{"compound": "lead monoselenide (PbSe)", "system": "ultrathin sheet, uniaxially strained in-plane by +1%, normal to a shortest lattice vector, remaining dimensions unchanged", "method": "rVV10", "remark": "doubtful", "hole mass (harmonic mean over directions) [m_e]": 0.139}
{"compound": "tetragonal Ba₂SnTiO₆", "space_group": "No. 99", "system": "+4.5% shear, axes [001] and [100]", "method": "DFT-PBEsol", "electron effective mass [m_e]": 0.51}
{"compound": "cubic manganese monotelluride (MnTe)", "space_group": "No. 225", "system": "at 3 GPa", "method": "DFT-PBE", "magnetic moment [μB/atom]": 2.21}
{"compound": "cubic LuHg", "space_group": "No. 221", "system": "constrained to the LuAu lattice", "method": "DFT-PBE", "remark": "without LO-TO splitting", "highest zone-center phonon [cm-1]": 102}
{"compound": "Mn2ZrTiO6", "space_group": "R3", "system": "-1.5% biaxial strain in the (0001) plane", "method": "DFT-PBE", "magnetic moment [μB/atom]": 0.00}
{"compound": "rhombohedral KLi₆BiO₆", "space_group": "No. 166", "system": "uniaxial strain ε = +1.5% along [1-100]", "method": "DFT-PBE", "lattice constant a [Å]": 8.601, "lattice constant c [Å]": 7.363, "density [g/cm³]": 4.118, "mean distance to the nearest neighbour [Å]": 2.061, "shortest distance from O to its first shell of neighbours [Å]": 1.964, "longest distance from O to its first shell of neighbours [Å]": 2.170, "experimental value": "unstrained KLi6BiO6 (R-3m): a = 8.416, c = 7.294 Å (293 K, diffraction)"}
{"compound": "rock-salt calcium monosulfide", "system": "uniaxial strain ε = +2% along [001]", "method": "DFT-PBE", "volume [Å³/atom]": 23.7, "experimental value": "unstrained CaS (Fm-3m): volume 23.03 Å³/atom (diffraction)"}
{"compound": "monoclinic Mg₄HfSnO₈", "space_group": "No. 10", "method": "DFT (r2SCAN)", "density [g/cm³]": 5.564, "mean distance to the nearest neighbour [Å]": 2.028, "lattice constant a [Å]": 5.133, "lattice constant b [Å]": 3.076, "lattice constant c [Å]": 9.874, "β of the conventional cell [°]": 90.40}